When RbAsF6 (R-3) is calculated with DFT (PBEsol), the enthalpy of formation is -2.5 eV atom⁻¹. When BaHgFeAs2 (F222) is calculated with PET-OMat-S (machine-learned potential), the enthalpy of formation is -0.3 eV atom⁻¹. We ran DFT (PBE) on Ag3Cu3Sn2 (R3m) and found that its enthalpy of formation is 0.1 eV atom⁻¹. We ran DFT (PBEsol) on TlBiBr4 (Cmmm) and found that its enthalpy of formation is -0.9 eV atom⁻¹. We ran PBE+D3(BJ) on In4P3As (Cm) (remark: doubtful: it includes the strain energy of another functional's geometry) and found that its enthalpy of formation is -0.2 eV atom⁻¹. When IrPt3Al6 (P3m1) is calculated with r2SCAN meta-GGA (remark: doubtful: it includes the strain energy of another functional's geometry), the enthalpy of formation is -1.1 eV atom⁻¹. When Ga3ScO6 (Cm) is calculated with MACE-MPA-0 (machine-learned potential), the enthalpy of formation is -2.4 eV atom⁻¹. When PbZrTe3 (P63/mmc) is calculated with PW91 (remark: doubtful: it includes the strain energy of another functional's geometry), the enthalpy of formation is -0.4 eV atom⁻¹. When SnPb4Se5 (I-4m2) is calculated with DFT (PBEsol), the enthalpy of formation is -0.3 eV atom⁻¹. When ReSSe (P63mc) is calculated with PET-MAD-S 1.6 (machine-learned potential) (remark: doubtful: it includes the strain energy of another functional's geometry), the enthalpy of formation is -0.2 eV atom⁻¹. We ran r2SCAN+D3(BJ)-ATM on NbCl5 (P21/c) and found that its enthalpy of formation is -1.5 eV atom⁻¹. As measured, NbCl5 (C2/m) has a formation enthalpy of -797.7 kJ/mol (at 298 K). When WMoS3Te (P21/m) is calculated with rVV10, the enthalpy of formation is -0.7 eV atom⁻¹. When Co2NiSi6 (I4/mmm) is calculated with DFT (PBEsol), the enthalpy of formation is -0.6 eV atom⁻¹. We ran DFT (PBEsol) on SrNi2As2 (P4/nmm) and found that its enthalpy of formation is -0.7 eV atom⁻¹. We ran r2SCAN+rVV10 on Sn3C2Ge (Imm2) (remark: doubtful: it includes the strain energy of another functional's geometry) and found that its enthalpy of formation is 0.6 eV atom⁻¹. We ran MACE-MPA-0 (machine-learned potential) on aluminum nitride (P63/mmc) (starting from the P63/mmc structure) and found that its enthalpy of formation is -0.8 eV atom⁻¹. As measured, AlN (P63mc) has a formation enthalpy of -318 kJ/mol (298.15 K).